Computed values

* Ge₃NiPt₂Ti₃ (P3m1): r2SCAN+rVV10 volume 17 Å3/atom
* (110) Mo₂RhTi₂ surface (I4/mmm), slab thickness = 8.8 Å: r2SCAN+SOC average DOS within approximately ±0.2 eV of the Fermi level 0.744 states/eV per atom
* MgZrCo (Cmcm), neutral Mg-on-Co antisite, 36-atom cell, from the pure elements: DFT-r2SCAN (remark: doubtful: it includes the strain energy of another functional's geometry) ΔEf 1.6 eV
* (101̄1) Al₇In₆ surface (R3̄m), slab thickness = 14.3 Å: DFT-PBEsol work function 4.1 eV
* Ca5MgTe6 (C2/m): DFT-HSE06 (remark: doubtful: it includes the strain energy of another functional's geometry) formation energy -1.7 eV/atom
* NiAs-type AlP (P63/mmc), Pd substituting for Al, 1 in 24: DFT-PBEsol average DOS within approximately ±0.4 eV of the Fermi level 0.188 states/eV per atom
* Au₆SnZn₈ (R3̄), Co_Zn (6-fold site), substitution level 1/16: DFT-PBEsol cell parameter a 7.552 Å, cell parameter along the c axis 15.93 Å, average distance from the dopant site to its 6 nearest neighbors 2.618 Å, relative change in volume per atom -0.504 %
* CHf₂N₂Nb (I4mm), Ti_Hf (next to 4 C and 2 N), substitution level 1/10: optB88-vdW average DOS within approximately ±0.4 eV of the Fermi level 0.319 states/eV per atom
* As₃Ti₄ (I4̄3d), neutral Asᵢ, supercell size: 28 atoms, chemical potential limit: As-rich: rMS-RPBEl (remark: doubtful: it includes the strain energy of another functional's geometry) ΔEf 4.6 eV
* C₃Cr₂Ta₂ (P1̄): HSEsol average DOS within approximately ±0.4 eV of the Fermi level 0.286 states/eV per atom
* RuSi₃Sr (I4mm): DFT-r2SCAN average DOS within approximately ±0.2 eV of the Fermi level 0.446 states/eV per atom
* monoclinic aluminum niobate: DFT-PBEsol cell parameter a 12.15 Å, b 3.767 Å, cell parameter along the c axis 6.471 Å; vs lab value: a = 12.156, b = 3.735, c = 6.489 Å (X-ray powder diffraction, on the paper's own axes)